NbTaNa$_{2}$O$_{6}$ (space group P4/mmm), +3.38% [001]/[100] shear strain / GGA-PBEsol / average nearest-neighbour interatomic distance: 2.124 Å / minimum first-shell distance around Ta: 1.973 Å / longest Ta–X distance (X = first-shell neighbor): 1.977 Å
SnTiS$_{4}$ (space group P$\bar{3}$m1) / GW (G0W0@PBE) / calculated bandgap: 1.12 eV
CdHgSTe (space group P3m1), +2% biaxial strain in the (0001) plane / PET-OMat-S (machine-learned potential) / total energy per atom referenced to zero strain: 4.870 meV/atom / avg. in-plane stress (+ = tension): 1.226 GPa
TaMoSe2Te2 (space group P-6m2), +2.4% biaxial strain in the (0001) plane / vdW-DF-cx / N(E) within ~0.2 eV of E$_{F}$: 0.629 states/eV per atom
V$_{2}$Re$_{2}$S$_{7}$Te (space group P3m1) / LDA (remark: doubtful: it includes the strain energy of another functional's geometry) / ΔH$_{f}$: -0.69 eV per atom
NiCuSrAs$_{2}$ (space group I$\bar{4}$m2) / GGA-PBEsol / lattice constant a: 4.127 Å / c-axis length: 10.31 Å / volumetric mass density: 6.800 g/cm3 / average nearest-neighbour interatomic distance: 2.562 Å / minimum first-shell distance around As: 2.398 Å / longest As–X distance (X = first-shell neighbor): 2.398 Å
Ag$_{2}$LiBN$_{2}$ (space group I4/mmm) / GGA-PBEsol / N(E) within ~0.2 eV of E$_{F}$: 0.201 states/eV per atom
Ruddlesden-Popper SnSr$_{2}$O$_{4}$ (space group I4/mmm) / HSE06@PBE / calculated bandgap: 4.52 eV; vs measured: SnSr2O4 (Cmce): optical gap 4.6 eV (roughly, at an unstated temperature, by optical absorption)